BiGd4N4Sb (space group #123) / HISS / net moment 2.43 μB/atom
Ge3Sc5 (space group #193), +1.5% (0001) biaxial strain / PBEsol / energy relative to the unstrained cell 6.529 meV/atom / mean in-plane stress, positive in tension 3.454 GPa
Nb3W4Mo (space group I4/mmm), at 2.5 GPa / r²SCAN / change in volume -0.944 %
ordered BaHf0.5Zr0.5Sb2 (space group #10) / PBEsol / volume 31.0 Å³/atom
AsIn8PS4 (space group #38) / r²SCAN / volume 25.6 Å³/atom
ordered Mg0.5Zn0.5Pd (space group #221) / HSE06 / calculated band gap 0.00 eV
CaIr3RhSr (space group #166) / LAK / calculated band gap 0.00 eV
C2H6Cd (space group #14) / rVV10 (remark: doubtful) / hole mass (harmonic mean over directions) 1.740 m_e
CrCsTe2 (space group #160), at p = 0.5 GPa / SCAN / volume 32.0 Å³/atom
ordered Ag2CdSi0.5Ge0.5S4 (space group #6) / SevenNet-0 (machine-learned potential) / volume 23.4 Å³/atom
ZrRuSi (space group Pnma) / PBEsol / volume 15.8 Å³/atom; vs experiment: ZrRuSi (P-62m): volume 15.78 Å³/atom (diffraction)
FeGaNi2 (space group #123), at p = 5 GPa / r²SCAN (remark: doubtful) / orbital moment of the most magnetic element 0.046 μB
N6TaTiZr4 (space group #38) / PET-MAD-S 1.6 (machine-learned potential) / shear modulus (Hill average) 174.3 GPa / Young's modulus (Hill average) 420.2 GPa / Poisson's ratio (Hill average) 0.205 / longitudinal speed of sound in a polycrystal 7.546 km/s / transverse speed of sound in a polycrystal 4.596 km/s / elastic Debye temperature 672.3 K
CrN5Nb2Ti2 (space group #166), R-3m ordering, 43% unlike pairs / MACE-MPA-0 (machine-learned potential) / volume 9.9 Å³/atom
AgMnInTe3 (space group Cm), spins parallel / TASK / calculated band gap 0.85 eV
NbSe5W (space group #11), +2.4% (100) biaxial strain / GFN1-xTB (tight binding) / density of states within about 0.4 eV of the Fermi level 0.476 states/eV per atom / energy relative to the unstrained cell 9.319 meV/atom / mean in-plane stress, positive in tension 3.104 GPa